- Hf3Ti2Ge3 [P6_3/mcm], Bi_Ge, 1 out of 12: r²SCAN energy of substitution 2.01 eV
- Lu3ScO6 [R-3], La_Sc (site 1 of 2), 1 out of 4: r²SCAN (remark: doubtful: two programs disagree under PBEsol) energy of substitution 2.35 eV
- LaYAgCu(110) [F-43m], 7.6-Å-thick slab: r²SCAN+SOC surface energy 0.96 J/m²
- Pb4S3Se [R-3m], neutral Pb vacancy (next to 6 S), 32-atom cell: r²SCAN mean outward relaxation of the nearest neighbours around the defect 0.162 Å, maximum host-atom displacement Δr_max 0.178 Å
- hexagonal Sb2Te [P-3m1], Ag_Sb (site 3 of 3), doped with 16.7% silver: r²SCAN+rVV10 cell parameter a 4.228 Å, lattice constant c 16.88 Å, average distance from the impurity site to the 3 nearest atoms 2.784 Å, volumetric strain based on volume per atom -8.752 %
- BaI2O6 [C2/c], S_O (site 3 of 3), 1 out of 24: PBEsol energy of substitution 2.67 eV
- Sr2AuAl7 [P4mm], Ni_Al (site 1 of 5), 1 out of 28: HSE06 (remark: doubtful: it includes the strain energy of another functional's geometry) energy of substitution 0.03 eV
- LaTa6Sn6 [P6/mmm], neutral La_i, simulation box of 26 atoms: vdW-DF3-opt1 electronic density of states near the Fermi level (within about 0.4 eV) 0.466 states/eV per atom
- LaCuS2 [P2_1/c]: r²SCAN cell parameter a 6.618 Å, unit-cell edge length b 7.310 Å, lattice constant c 6.929 Å, conventional unit cell angle β 98.06 °; vs measured: a = 6.619, b = 7.31, c = 6.926 Å (diffraction, on the paper's own axes)
- In4GaP4As [I-4m2], neutral As_In (next to 4 P), simulation box of 30 atoms: DD-RSH-CAM calculated widest DOS gap near the Fermi level EF 0.618 eV, calculated HOMO-LUMO energy gap ΔEHL 0.618 eV
- Y3C [Immm], (010) surface, 7.4 Å film: r²SCAN+SOC workfunction 2.64 eV
- 1T-TiTe2 [P-3m1]: LDA electronic density of states near the Fermi level (within about 0.2 eV) 0.514 states/eV per atom, Fermi velocity averaged over the Fermi surface 3.981 10⁵ m/s
- Ca2CdSb2(010) [Pnma], 9.2-Å-thick slab: HSE03 (remark: doubtful: it includes the strain energy of another functional's geometry) surface energy 0.76 J/m²
- TiMnO4(100) [I-4m2], 7.4-Å-thick slab: HSE06 maximum local spin moment 2.531 μB
- Cd2Hg3Zn2Te7 [Cm], neutral Zn vacancy (site 1 of 2), 42-atom cell, from the pure elements: r²SCAN defect formation enthalpy ΔHf 2.37 eV
- GaAl2AsSb2 [Cm]: HSEsol calculated band-gap energy 1.36 eV
- V6SnGe [Pm-3], neutral Va_Sn, simulation box of 32 atoms: r²SCAN mean outward relaxation of the nearest neighbours around the defect -0.097 Å, maximum host-atom displacement Δr_max 0.097 Å
- Hf2ZrTaS8 [P2/m], Nb substituting for Hf (site 1 of 2), 1 in 4: r²SCAN+D3(BJ) electronic density of states near the Fermi level (within about 0.4 eV) 0.363 states/eV per atom
- RaCrS2 [P4/nmm], Cl substituting for S (6-fold site), 1 in 16: PBEsol electronic density of states near the Fermi level (within about 0.4 eV) 0.277 states/eV per atom, spin polarisation in the vicinity of the Fermi level 47.02 %, total spin moment per cell 32.48 μB, maximum local spin moment 3.470 μB
- NbO [Pm-3m]: r²SCAN atomic volume 12.5 Å³ per atom; vs measured: volume 12.44 Å³/atom (diffraction)
- In3AsSSe2 [Pmn2_1], Si_As, 1 out of 4: PBEsol+D3(BJ) (remark: doubtful: it includes the strain energy of another functional's geometry) energy of substitution 1.20 eV
- CdZn4S2Te3(11-20) [R3m], 6.2-Å-thick slab: PET-OMAD-S (machine-learned potential) surface energy 0.32 J/m²
- InAl3P2As2(11-20) [R3m], 8.0-Å-thick slab: rev-vdW-DF2 (remark: doubtful: it includes the strain energy of another functional's geometry) surface energy 0.86 J/m²
- Y2AgSe [Cmcm], (110) surface, 3.9 Å film: r²SCAN average nearest-neighbor distance 2.845 Å, slab thickness between the outermost nuclei 2.787 Å, shortest nearest-neighbor distance 2.820 Å
- FeCo2Ni(11-20) [R3m], 6.2-Å-thick slab: BLYP (remark: doubtful: it includes the strain energy of another functional's geometry) surface energy 2.02 J/m²
- Y4ZnSe3 [I4/mmm], Cl_Se (site 1 of 2), 1 out of 12: HSE06 energy of substitution 0.92 eV
- SrCu2O3 [Cmmm], Bi_Cu, 1 out of 12: optPBE-vdW electronic density of states near the Fermi level (within about 0.4 eV) 0.298 states/eV per atom
- Zn4SiGeO8 [I-4]: LDA (remark: doubtful: it includes the strain energy of another functional's geometry) ΔH_mix relative to Zn2SiO4 (I-42d) and Zn2GeO4 (I-42d) 4.145 meV/atom
- ZrGaSe(100) [P4/nmm], 9.1-Å-thick slab: MACE-MPA-0 (machine-learned potential) surface energy 1.11 J/m²
- HfN(10-10) [P6_3/mmc], 10.8-Å-thick slab: MS-B86bl electronic density of states near the Fermi level (within about 0.2 eV) 0.370 states/eV per atom
- Y2IrPt3Al4 [P-4m2], In_Al (site 1 of 3), 1 out of 16: HSE12 electronic density of states near the Fermi level (within about 0.4 eV) 0.409 states/eV per atom
- Sn2GeTe4 [C2/m]: LDA θD from the mean sound velocity 168.7 K